Simulation summary

NiIrY2(010) [Amm2, No. 38], thickness t = 11.6 Å by HSE12 -> workfunction 3.40 eV
Sc3Pd2Cu [P-3m1], (10-10) surface, 8.0 Å film by GGA-PBEsol -> workfunction 3.44 eV
AgRu5Y6, thin film exposing the (001) face, approx. thickness: 7 Å, orientation: {110} (parent cubic basis), substitution: Os for outermost Ru by r²SCAN -> workfunction 3.86 eV
ZnCo2Y2(100) [Immm, No. 71], thickness t = 6.1 Å by HISS -> workfunction 3.38 eV
BiIrO4(001) [P21/c, No. 14], thickness t = 7.3 Å by r2SCAN+D3(BJ) -> workfunction 5.33 eV
CoSb2O6 [P-31m], (10-10) surface, 9.0 Å film by GGA-PBEsol (remark: not the ground state) -> workfunction 5.94 eV
Zr4PtZn [C2/m], (100) surface, 10.9 Å film by r²SCAN -> workfunction 3.90 eV
VScO3(0001) [R-3, No. 148], thickness t = 9.3 Å by PBEsol+SOC -> workfunction 4.64 eV
SnPd3(100) [I4/mmm, No. 139], thickness t = 6.1 Å by r2SCAN+SOC -> workfunction 4.63 eV
GaInBSb3(100) [Imm2, No. 44], thickness t = 8.3 Å by r²SCAN -> workfunction 4.33 eV
W4NbS10 [Cm, No. 8], nanosheet, N = 2 layers by r2SCAN+D3(BJ) -> workfunction 5.88 eV
Y4ZnC2Bi(11-20) [P-6m2, No. 187], thickness t = 3.6 Å by HSE -> workfunction 2.34 eV
BiY4Te3(100) [I4/mmm, No. 139], thickness t = 12.2 Å by HSE12s -> workfunction 3.17 eV
CsCl-type RuV(110), thickness t = 16.8 Å by r2SCAN+SOC -> workfunction 4.65 eV
Al3Ag7(001) [P-1, No. 2], thickness t = 14.0 Å by N12 -> workfunction 3.94 eV
ZnNiRh4(100) [C2/m, No. 12], thickness t = 13.0 Å by r²SCAN -> workfunction 5.00 eV
NbTiZrN3(010) [C2/c, No. 15], thickness t = 4.7 Å by GGA-PBEsol -> workfunction 3.10 eV
In2PdSc(110) [C2/m, No. 12], thickness t = 11.2 Å by HSE12 -> workfunction 3.89 eV
TiTa2W2Mo4 [C2/m], (100) surface, 6.4 Å film by GGA-PBEsol -> workfunction 4.41 eV
hafnium(III) nitride(10-10) [P63/mmc, No. 194], thickness t = 5.4 Å by HSE -> workfunction 3.97 eV [measured: HfN (Fm-3m): work function = 3.7 eV]
ZrHfCSi, thin film exposing the (110) face, ≈12-Å-thick layer, indices in the ordered crystal's lattice basis by MS-B86bl -> workfunction 4.43 eV
MoV2Si(110) [Ama2, No. 40], thickness t = 3.8 Å by HSE -> workfunction 4.03 eV
pyrite-type palladium diselenide(010), thickness t = 6.0 Å by GGA-PBEsol (remark: doubtful) -> workfunction 5.06 eV [measured: PdSe2 (puckered pentagonal layered, Pbca): work function = 4.88 eV (film, 20 layers, Kelvin probe force microscopy)]
CoPtZn2 [Fm-3m], (110) surface, 10.4 Å film by r²SCAN -> workfunction 4.79 eV
In4MgSr5, thin film exposing the (110) face, ~9 Å thick, outermost In replaced by Al by HSE -> workfunction 3.14 eV
Sn2Pd3Sc2(11-20) [R3m, No. 160], thickness t = 11.3 Å by r²SCAN -> workfunction 3.99 eV
MoNb4(110) [I4/m, No. 87], thickness t = 10.3 Å by LDA -> workfunction 3.41 eV
LaNb2Al4 [I4/mmm], (100) surface, 3.5 Å film by r²SCAN -> workfunction 4.38 eV
Ni2ZrGe2 [I4/mmm], (100) surface, 3.8 Å film by BEEF-vdW -> workfunction 4.55 eV
Cu4Pt, thin film exposing the (001) face, ~7 Å thick, outermost Cu replaced by Ag by r²SCAN -> workfunction 4.75 eV
Au3Yb(001) [Pmmn, No. 59], thickness t = 10.4 Å by HSE -> workfunction 3.24 eV
Ni3Pt2Co(010) [Cm, No. 8], thickness t = 6.6 Å by r²SCAN -> workfunction 4.61 eV